{"compound": "bromargyrite (silver bromide)", "method": "PBE", "remark": "without LO-TO splitting", "highest Γ-point phonon frequency [cm^-1]": 68, "experimental value": "highest zone-centre phonon = 79 cm⁻¹ (290 K, far-infrared reflection)"}
{"compound": "orthorhombic tungsten ditelluride", "method": "revPBE", "remark": "it relaxed far from the starting structure; without LO-TO splitting", "highest Γ-point phonon frequency [cm^-1]": 232}
{"compound": "bunsenite (nickel oxide)", "method": "HSE06", "remark": "without LO-TO splitting", "highest Γ-point phonon frequency [cm^-1]": 381, "experimental value": "highest zone-centre phonon = 399 cm⁻¹ (at room temperature, by infrared reflectivity, on a single crystal)"}
{"compound": "cubic silver molybdate", "space_group": "Fd-3m", "method": "PET-OMat, harmonic, on a structure that the potential relaxed and DFT didn't", "remark": "without LO-TO splitting", "highest Γ-point phonon frequency [cm^-1]": 789, "experimental value": "highest zone-centre phonon = 873 cm⁻¹ (powder, micro-Raman)"}
{"compound": "CsCl-type cesium iodide", "space_group": "Pm-3m", "method": "rev-vdW-DF2", "remark": "without LO-TO splitting", "highest Γ-point phonon frequency [cm^-1]": 63, "experimental value": "highest zone-centre phonon = 63.71 cm⁻¹ (measured phonon dispersion)"}
{"compound": "double perovskite barium magnesium tungstate", "method": "r2SCAN+D4", "remark": "without LO-TO splitting", "highest Γ-point phonon frequency [cm^-1]": 816, "experimental value": "highest zone-centre phonon = 817 cm⁻¹ (ordered perovskite, nu1 mode of WO6 octahedron, Raman)"}
{"compound": "FePS3", "space_group": "C2/m", "method": "PBEsol, harmonic, on the crystal relaxed again in that", "remark": "without LO-TO splitting", "highest Γ-point phonon frequency [cm^-1]": 555, "experimental value": "highest zone-centre phonon = 580 cm⁻¹ (at room temperature, by Raman scattering, on a single crystal)"}
{"compound": "tetragonal zirconium silicon sulfide", "space_group": "P4/nmm", "method": "RPBE", "remark": "without LO-TO splitting", "highest Γ-point phonon frequency [cm^-1]": 334, "experimental value": "highest zone-centre phonon = 347 cm⁻¹ (tetragonal PbFCl-type, single crystal, 300 K, Raman spectroscopy)"}
{"compound": "monoclinic KEuGeS4", "space_group": "P21", "method": "vdW-DF-cx", "remark": "without LO-TO splitting", "highest Γ-point phonon frequency [cm^-1]": 399}
{"compound": "tetragonal ruthenium dioxide", "space_group": "P42/mnm", "method": "r2SCAN+rVV10", "remark": "without LO-TO splitting", "highest Γ-point phonon frequency [cm^-1]": 720, "experimental value": "highest zone-centre phonon = 716 cm⁻¹ (rutile, single crystal, B2g, highest of Raman-active modes only, Raman scattering)"}
{"compound": "chalcopyrite silver gallium telluride", "method": "PET-MAD, harmonic, on a structure that the potential relaxed and DFT didn't", "remark": "without LO-TO splitting", "highest Γ-point phonon frequency [cm^-1]": 194}
{"compound": "hexagonal titanium aluminum carbide 312", "space_group": "P63/mmc", "method": "r2SCAN", "remark": "without LO-TO splitting", "highest Γ-point phonon frequency [cm^-1]": 673, "experimental value": "highest zone-centre phonon = 663.2 cm⁻¹ (Raman scattering)"}
{"compound": "rock-salt lanthanum monosulfide", "space_group": "Fm-3m", "method": "vdW-DF2", "remark": "without LO-TO splitting", "highest Γ-point phonon frequency [cm^-1]": 232}
{"compound": "beta-potassium sulfate", "method": "r2SCAN", "remark": "without LO-TO splitting", "highest Γ-point phonon frequency [cm^-1]": 1164, "experimental value": "highest zone-centre phonon = 1146 cm⁻¹ (powder, Raman)"}
{"compound": "delafossite copper gallium oxide", "space_group": "R-3m", "method": "SCAN", "remark": "without LO-TO splitting", "highest Γ-point phonon frequency [cm^-1]": 719, "experimental value": "highest zone-centre phonon = 729 cm⁻¹ (rhombohedral delafossite, Raman spectroscopy)"}
{"compound": "alpha′-gallium(III) sulfide", "space_group": "Cc", "method": "PBE0", "remark": "without LO-TO splitting", "highest Γ-point phonon frequency [cm^-1]": 411, "experimental value": "highest zone-centre phonon = 411 cm⁻¹ (powder, infrared spectroscopy)"}
{"compound": "ZnCo2O4", "space_group": "Fd-3m", "method": "r2SCAN0", "remark": "without LO-TO splitting", "highest Γ-point phonon frequency [cm^-1]": 779, "experimental value": "ZnCo2O4 (spinel, Fd-3m): highest zone-centre phonon = 686.31 cm⁻¹ (A1g, Raman-active modes only, cation-disordered electrodeposited film)"}
{"compound": "CrBr3", "space_group": "R-3", "method": "LAK", "remark": "without LO-TO splitting", "highest Γ-point phonon frequency [cm^-1]": 295, "experimental value": "highest zone-centre phonon = 278 cm⁻¹ (rhombohedral BiI3 type, single crystal, Raman spectroscopy)"}
{"compound": "alpha-molybdenum trioxide", "space_group": "Pnma", "method": "r2SCAN+D3", "remark": "D3 may have made this false; without LO-TO splitting", "highest Γ-point phonon frequency [cm^-1]": 1061, "experimental value": "highest zone-centre phonon = 1004 cm⁻¹ (298 K, b_u Mo-O1 stretch, infrared spectroscopy)"}
{"compound": "cubic aluminum nitride", "space_group": "F-43m", "method": "rVV10", "remark": "without LO-TO splitting", "highest Γ-point phonon frequency [cm^-1]": 631, "experimental value": "AlN (F-43m): highest zone-centre phonon = 646 cm⁻¹ (film, infrared spectroscopic ellipsometry)"}
{"compound": "monoclinic GaTe", "space_group": "C2/m", "method": "revPBE", "remark": "it relaxed far from the starting structure; without LO-TO splitting", "highest Γ-point phonon frequency [cm^-1]": 264, "experimental value": "highest zone-centre phonon = 283 cm⁻¹ (monoclinic layered, single crystal, 300 K, micro-Raman)"}
{"compound": "rock-salt potassium bromide", "space_group": "Fm-3m", "method": "revPBE", "remark": "without LO-TO splitting", "highest Γ-point phonon frequency [cm^-1]": 84, "experimental value": "KBr (Fm-3m): highest zone-centre phonon = 115 cm⁻¹ (film, far-infrared transmission)"}
{"compound": "magnetite (iron(II,III) oxide)", "method": "optB86b-vdW", "remark": "without LO-TO splitting", "highest Γ-point phonon frequency [cm^-1]": 618, "experimental value": "highest zone-centre phonon = 668 cm⁻¹ (magnetite, single crystal, A1g, highest of the Raman-active modes, polarized Raman)"}
{"compound": "chalcopyrite copper gallium sulfide", "method": "HSE06", "remark": "without LO-TO splitting", "highest Γ-point phonon frequency [cm^-1]": 364, "experimental value": "highest zone-centre phonon = 372 cm⁻¹ (chalcopyrite, Raman spectroscopy)"}
{"compound": "HT-lithium cobalt oxide", "method": "B3LYP", "remark": "without LO-TO splitting", "highest Γ-point phonon frequency [cm^-1]": 612, "experimental value": "highest zone-centre phonon = 595 cm⁻¹ (rhombohedral layered, Raman spectroscopy)"}
{"compound": "rock-salt rubidium fluoride", "space_group": "Fm-3m", "method": "optB86b-vdW", "remark": "without LO-TO splitting", "highest Γ-point phonon frequency [cm^-1]": 159, "experimental value": "highest zone-centre phonon = 156 cm⁻¹ (far-infrared reflection)"}
{"compound": "zinc-blende aluminum arsenide", "method": "revPBE", "remark": "without LO-TO splitting", "highest Γ-point phonon frequency [cm^-1]": 341, "experimental value": "highest zone-centre phonon = 363 cm⁻¹ (zinc blende, Raman)"}
{"compound": "cubic strontium chloride", "method": "r2SCAN+D3", "remark": "without LO-TO splitting", "highest Γ-point phonon frequency [cm^-1]": 189}
{"compound": "matlockite-type bismuth oxyiodide", "method": "revPBE", "remark": "it relaxed far from the starting structure; without LO-TO splitting", "highest Γ-point phonon frequency [cm^-1]": 440}
{"compound": "pyrochlore lanthanum hafnate", "method": "PBE", "remark": "without LO-TO splitting", "highest Γ-point phonon frequency [cm^-1]": 728, "experimental value": "highest zone-centre phonon = 755 cm⁻¹ (pyrochlore, powder, highest Raman-active mode, F2g, Raman spectroscopy)"}
{"compound": "monoclinic titanium trisulfide", "space_group": "P21/m", "method": "HSE06+D3", "remark": "without LO-TO splitting", "highest Γ-point phonon frequency [cm^-1]": 589, "experimental value": "highest zone-centre phonon = 562 cm⁻¹ (298 K, Ag mode, Raman)"}
{"compound": "perovskite potassium cobalt fluoride", "method": "r2SCAN0", "remark": "without LO-TO splitting", "highest Γ-point phonon frequency [cm^-1]": 454, "experimental value": "highest zone-centre phonon = 423 cm⁻¹ (at room temperature, by infrared reflectivity, on a single crystal)"}